Simulation summary

| Compound | Symmetry | System | Theory | Remark | Result | measured |
|---|---|---|---|---|---|---|
| TaMoSe2Te2 | P-6m2 | neutral Mo-on-Te antisite, 24-atom cell | vdW-DF-C09 | - | density of states within about 0.4 eV of the Fermi level 0.328 states/eV per atom | - |
| β-Ti3Au | Pm-3n | Ag substituting for Au, 1 in 8 | WC | - | density of states within about 0.4 eV of the Fermi level 1.156 states/eV per atom | - |
| C15 MgZn2 | - | neutral Zn vacancy, cell size N_atoms = 24 | PBEsol | - | density of states within about 0.4 eV of the Fermi level 0.278 states/eV per atom | - |
| NaLaNi4Si2 | P-6m2 | neutral native La interstitial, cell size N_atoms = 32 | LDA | - | density of states within about 0.4 eV of the Fermi level 0.638 states/eV per atom | - |
| MnB2 | P6/mmm | neutral B vacancy, 24-atom cell | WC | - | density of states within about 0.4 eV of the Fermi level 0.332 states/eV per atom; net spin moment of the cell 0.000 μB; largest spin moment on one atom 2.002 μB | - |
| CsOs2O6 | I4_1/amd | neutral Cs vacancy, cell size N_atoms = 36 | PW91 | - | density of states within about 0.4 eV of the Fermi level 0.615 states/eV per atom | - |
| marcasite-type CrSb2 | - | - | PBE | not the ground state | density of states within about 0.4 eV of the Fermi level 0.474 states/eV per atom; spin polarisation near the Fermi level -8.20 %; largest spin moment on one atom 2.832 μB | ordered moment = 1.94 μB (for Cr, by neutron diffraction) |
| LuNi2B2C | I4/mmm | - | LDA | - | density of states within about 0.4 eV of the Fermi level 0.378 states/eV per atom | - |
| GeAlAsSe | P4/mmm | - | PBE | - | density of states within about 0.4 eV of the Fermi level 0.224 states/eV per atom | - |
| tetragonal WSi2 | - | neutral O at an interstitial site, +1% biaxial strain in the (001) plane, 27-atom supercell | r2SCAN | - | density of states within about 0.4 eV of the Fermi level 0.160 states/eV per atom | - |
| CoNi3Si8 | Cmmm | Ge incorporated on the Si sublattice (next to 2 Co, 2 Ni and 6 Si), 6.25% Ge doping | r2SCAN | - | density of states within about 0.4 eV of the Fermi level 0.176 states/eV per atom | - |
| Cu2Sb-type MnAlGe | - | neutral Mn-on-Al antisite defect, cell size N_atoms = 24 | PBEsol | - | density of states within about 0.4 eV of the Fermi level 0.578 states/eV per atom; spin polarisation near the Fermi level -25.61 %; net spin moment of the cell 17.04 μB; largest spin moment on one atom 2.814 μB | - |